Computed values

At the HSEsol level, CdAlGaS4 (#82) (-2% (110) biaxial strain) shows a theoretical band gap of 3.39 eV.
According to vdW-DF-C09, ordered Sn0.2Si0.8C (#156) (+0.75% (0001) biaxial strain) has a theoretical band gap of 0.84 eV.
At the GW (G₀W₀@PBEsol) level, cubic perovskite PbTiO3 (Pm-3m starting model) shows a theoretical band gap of 3.08 eV.
According to GGA-PBE, BiPSe4 (#63) has a theoretical band gap of 0.20 eV.
At the HSE06@PBE level, Ba2ZrSnO6 (P4/mmm) shows a theoretical band gap of 3.94 eV. In experiments on BaZr0.5Sn0.5O3 (alloy, Pm-3m), the band gap is 4.2 eV (UV-vis diffuse reflectance at room temperature).
According to GW (G₀W₀@PBE), Ga4NP3 (#115) has a theoretical band gap of 1.04 eV.
At the PBE0@PBE level, SnSi7Ge8 (P-4m2) (at 4 GPa) shows a theoretical band gap of 1.33 eV.
At the HSE03 level, Cs2PbGeBr6 (#123) shows a theoretical band gap of 1.55 eV.
At the vdW-DF-C09 level, ordered MoS0.75Se1.25 (#6) ([100] axis strained uniaxially by -0.5%) shows a theoretical band gap of 0.73 eV.
At the HSE06@PBE level, ordered In0.5Ga0.5N (#160) (P = 1 GPa) shows a theoretical band gap of 1.20 eV. Measurements on In0.5Ga0.5N (alloy, wurtzite, P63mc) find a band gap of 1.75 eV (film, 295 K, optical absorption).
According to rSCAN, PdMoTe4 (#10) (cell parameters taken from PtMoTe4) has a theoretical band gap of 0.00 eV.
At the GGA-PBEsol level, ScGaIn2O6 (#146) (+1.8% [11-20]/[0001] shear strain) shows a theoretical band gap of 2.36 eV.
According to r²SCAN, ordered Ba0.5Sr0.5Zr0.5Ti0.5O3 (#216) (-2% (001) biaxial strain) has a theoretical band gap of 2.87 eV.
According to GGA-PBEsol, AuCuInBi (#156) has a theoretical band gap of 0.00 eV.
According to PBEsol0, ordered In0.25Ga0.75Sb0.75As0.25 (#156) (remark: doubtful: the run may have ended in a false, metastable or unconverged electronic or spin state) has a theoretical band gap of 0.60 eV.
At the GGA-PBEsol level, Zn4Hg2SeSTe4 (#5) (cell parameters taken from Cd4Hg2SeSTe4) shows a theoretical band gap of 0.00 eV.
According to GGA-PBE, InBP2 (#160) ((10-10) biaxial strain, ε∥ = +3%, ε⊥ = 0) has a theoretical band gap of 0.00 eV.
According to HSE, B4PSb3 (#38) has a theoretical band gap of 1.06 eV.
At the r²SCAN level, Li2VO3 (Cc) (no spin) shows a theoretical band gap of 0.00 eV.
According to PBE0@PBE, Zn5HgS6 (#156) has a theoretical band gap of 2.65 eV.
At the GGA-PBEsol level, RuCr2MoN4 (#25) (cell parameters taken from NbCr2MoN4) shows a theoretical band gap of 0.00 eV.
At the HSE06@PBE level, a nanosheet of As shows a theoretical band gap of 2.23 eV.
According to PBE0, Ge3Si3N8 (P-6) has a theoretical band gap of 5.42 eV.
According to PBE0@PBE, LiF2H (R-3m) (-1% biaxial strain in the (0001) plane) has a theoretical band gap of 11.19 eV.